Simulation summary

KAlS2 (I4/mcm, no. 140) was studied in r²SCAN+rVV10, where its magnetization M equals 0.00 μ_B/atom. Within r2SCAN, Re7Os2B3 (P-6m2, no. 187) is found to have an average volume per atom of 12.5 Å3/atom. Within r2SCAN, Cs2Cu4ClF11 (C2, no. 5) is found to have a heat of formation of -2.03 eV atom⁻¹. Ra3BaO4 (P-6m2, no. 187) was studied in r2SCAN, where its magnetization M equals 0.00 μ_B/atom. Within r²SCAN+rVV10 fit to orders, mean field, Rb2HgNiCl6 (Fm-3m, no. 225) (transition: Néel) is found to have a Néel temperature in the mean-field approximation from a fit to the energies of magnetic configurations of 127 K. Li2MnTeO6 (R3, no. 146) was studied in PBE, where its magnetization M equals 0.30 μ_B/atom. Within r²SCAN+rVV10, Y3GaTe6 (Fdd2, no. 43) is found to have an average volume per atom of 33.7 Å3/atom. Within r²SCAN+rVV10, Cs2LiRhCl6 (P-3m1) is found to have a magnetization M of 0.00 μ_B/atom. LiBO2 (P3121, no. 152) was studied in r2SCAN, where its average volume per atom equals 7.0 Å3/atom. In the lab, LiBO2 (P21/c) shows a volume of 9.26 Å³/atom (diffraction). LaPt2Sn2 (C2/m, no. 12) was studied in r2SCAN, where its heat of formation equals -0.91 eV atom⁻¹. CsFeO2 (Cc, no. 9) (transition: Curie) was studied in r²SCAN linear response, Monte Carlo, where its Curie temperature from linear response equals 1053 K. Within PBE, Cr3CN2 (R-3m, no. 166) is found to have an incompressibility of 348 GPa. Within r2SCAN, RbVO3 (P4mm, no. 99) is found to have an average volume per atom of 14.6 Å3/atom. As measured, RbVO3 (Pbcm) has a volume of 17.18 Å³/atom (diffraction). MgCuAs (R3, no. 146) was studied in r2SCAN, where its heat of formation equals -0.34 eV atom⁻¹. Within HSE06, NaTlO2 (R-3m) is found to have a calculated energy gap of 1.88 eV. Within r2SCAN, PbCuSeF (P4/nmm, no. 129) is found to have an average volume per atom of 18.4 Å3/atom. Within r2SCAN, Li2O (Fm-3m, no. 225) (no spin) is found to have a heat of formation of -1.98 eV atom⁻¹. Experiment gives Li2O (Fm-3m) a formation enthalpy of -599 kJ/mol (298 K). Rb2TiVCl6 (P-3m1, no. 164) was studied in r²SCAN+U+rVV10, where its crystallographic density D_x equals 3.08 g/cm³ and its energy above the convex hull of competing phases equals 13 meV per atom. Within PBE, TmCo2Ir2B4 (P42, no. 77) is found to have a heat of formation of -0.56 eV atom⁻¹. Within PBE, Be2ScAlO5 (Cc, no. 9) is found to have a magnetization M of 0.00 μ_B/atom. Within r2SCAN, Eu4Bi2O (I4/mmm) is found to have a heat of formation of -1.69 eV atom⁻¹. NiSe (R3m) was studied in PBEsol+DMFT at 600 K with a fixed double counting, paramagnetic, where its paramagnetic DMFT band gap equals 0.0 eV, its correlation-induced mass enhancement calculated with DMFT equals 1.4, its γ per formula unit (DMFT) equals 3.6 mJ/(mol K²), its largest instantaneous local magnetic moment along one axis from DMFT equals 1.05 Bohr magnetons and its maximum single-axis long-lived local moment of the paramagnetic phase from DMFT equals 0.1 Bohr magnetons. VMnNi2Sb2 (P-4m2) was studied in PBE, where its crystallographic density D_x equals 7.52 g/cm³, its energy above the convex hull of competing phases equals 109 meV per atom, its cohesion energy equals 4.19 eV atom⁻¹ and its electronic density of states at the Fermi level N(E_F) equals 0.74 per eV per atom. Li2Mn3SbO8 (C2/m, no. 12) was studied in r²SCAN+U, where its average volume per atom equals 11.0 Å3/atom.